Computed values

We ran PBE on Cd$_5$Hg$_2$SeTe$_6$ in Imm2 and found that its E$_{form}$ is -0.39 eV atom⁻¹.

When MgSn3O4 in P4mm is calculated with rVV10, the E$_{form}$ is -1.67 eV atom⁻¹.

We ran PET-OMat-S (machine-learned potential) on AgCuSn2 in P-6m2 and found that its E$_{form}$ is 0.01 eV atom⁻¹.

When ordered ZnS$_{0.875}$Se$_{0.125}$ in P3m1 is calculated with PBE (remark: doubtful: it includes the strain energy of another functional's geometry), the E$_{form}$ is -0.77 eV atom⁻¹.

When AgSb$_2$AlTe$_5$ in P3m1 is calculated with LDA (remark: doubtful: it includes the strain energy of another functional's geometry), the E$_{form}$ is -0.13 eV atom⁻¹.

We ran LDA on TiMg in Pm$\bar{3}$m and found that its E$_{form}$ is 0.29 eV atom⁻¹.

When GaScO3 in R3m is calculated with SevenNet-0 (machine-learned potential), the E$_{form}$ is -2.49 eV atom⁻¹.

We ran LDA on MgLu$_2$O$_4$ in I4/mmm and found that its E$_{form}$ is -3.53 eV atom⁻¹.

When ordered In$_{0.5}$Sc$_{0.5}$N in P3m1 (P3m1 chemical order, 12% hetero-pairs) is calculated with LDA, the E$_{form}$ is -1.08 eV atom⁻¹.

We ran SCAN on Si2CGe in P3m1 (remark: doubtful: it includes the strain energy of another functional's geometry) and found that its E$_{form}$ is 0.38 eV atom⁻¹.

When PbAl$_2$ZrO$_6$ in R32 is calculated with PBE, the E$_{form}$ is -2.49 eV atom⁻¹.

When Hf$_2$TiMoSi$_4$ in Pm is calculated with WC (remark: doubtful: it includes the strain energy of another functional's geometry), the E$_{form}$ is -0.68 eV atom⁻¹.

When Ag$_3$CdNiSe$_4$ in P$\bar{4}$3m is calculated with SevenNet-0 (machine-learned potential), the E$_{form}$ is -0.08 eV atom⁻¹.

When Cd$_2$GaNbO$_6$ in P4/mmm is calculated with PBE, the E$_{form}$ is -1.64 eV atom⁻¹.

When MoCoNiSi6 in Imm2 is calculated with PET-OMat-S (machine-learned potential), the E$_{form}$ is -0.24 eV atom⁻¹.

When PbSnSbCl in Amm2 is calculated with LDA, the E$_{form}$ is -0.36 eV atom⁻¹.

Experiment gives NiPt (P4/mmm) a formation enthalpy of -19 kJ/mol, or -0.096 eV/atom (298 K, calorimetry). When NiPt in R$\bar{3}$m (ferromagnetically ordered) is calculated with PBE (remark: doubtful: it includes the strain energy of another functional's geometry), the E$_{form}$ is 0.02 eV atom⁻¹.

We ran PBE on ScFe6Sn6 in P6/mmm and found that its E$_{form}$ is -0.10 eV atom⁻¹.

We ran PBEsol on In$_2$GaP$_3$ in Imm2 and found that its E$_{form}$ is -0.26 eV atom⁻¹.

When InCo3BiS2 in R-3m is calculated with MACE-MPA-0 (machine-learned potential), the E$_{form}$ is -0.26 eV atom⁻¹.

When ordered In$_{0.5}$Ga$_{0.5}$As in Cm is calculated with LDA, the E$_{form}$ is -0.25 eV atom⁻¹.

When InGaPAs in I2$_1$2$_1$2$_1$ is calculated with PBE+D3(BJ), the E$_{form}$ is -0.26 eV atom⁻¹.

When Zn$_4$GeSiO$_8$ in I$\bar{4}$ is calculated with LAK (remark: doubtful: it includes the strain energy of another functional's geometry), the E$_{form}$ is -2.11 eV atom⁻¹.

When SrCaHf$_2$O$_6$ in Pmm2 is calculated with PBE (remark: doubtful: it includes the strain energy of another functional's geometry), the E$_{form}$ is -3.23 eV atom⁻¹.